TiTaNb$_{5}$N$_{7}$ (I4mm), under an applied pressure of 2 GPa by PET-MAD-S 1.6 (machine-learned potential) → cell volume per atom 10.5 A^3/atom
ordered In$_{0.5}$Ga$_{0.5}$P$_{0.5}$As$_{0.5}$ (I2$_{1}$2$_{1}$2$_{1}$) by DFT (PBE) → cell volume per atom 24.9 A^3/atom
Ag$_{3}$Ga$_{3}$Sn$_{2}$ (Pmm2), under an applied pressure of 2 GPa by PET-OMat-S (machine-learned potential) → cell volume per atom 20.0 A^3/atom
Ag$_{3}$BS$_{3}$ (R$\bar{3}$c) by SevenNet-0 (machine-learned potential) (remark: doubtful: it relaxed to a cell whose proportions differ from the given one's by over 8%) → cell volume per atom 21.3 A^3/atom
CuGaS$_{2}$ (R3m) by PBEsol+D3 → cell volume per atom 16.7 A^3/atom; vs measured: CuGaS2 (I-42d): volume 18.72 Å³/atom (diffraction)
ordered Ga$_{0.5}$Al$_{0.5}$As (P3m1), P3m1-type order, 33% pairs of dissimilar atoms by GFN1-xTB (tight binding) → cell volume per atom 22.8 A^3/atom
2H-AlP, under an applied pressure of 8 GPa by DFT (PBEsol) → cell volume per atom 18.9 A^3/atom
Zn$_{2}$NiO$_{3}$ (P$\bar{3}$m1), ε$_{biax}$ = -1% in the (0001) plane by rigid-ion Morse (force field) → cell volume per atom 9.0 A^3/atom
ordered ZnS$_{0.5}$Se$_{0.5}$ (P$\bar{4}$m2), ε$_{biax}$ = +1% in the (001) plane by Stillinger-Weber (force field) → cell volume per atom 21.7 A^3/atom
AgCuAl$_{3}$ (Cm) by EAM (force field) (remark: doubtful: it relaxed to a cell whose proportions differ from the given one's by over 8%) → cell volume per atom 15.8 A^3/atom
Fe (Im$\bar{3}$m), initial structure: BCC by SevenNet-l3i5 (machine-learned potential) → cell volume per atom 11.5 A^3/atom; vs measured: volume 11.64 Å³/atom (10 K, diffraction)
ZrSiO4 (Cmmm) by DFT (PBEsol) → cell volume per atom 10.3 A^3/atom; vs measured: ZrSiO4 (I41/amd): volume 10.93 Å³/atom (diffraction)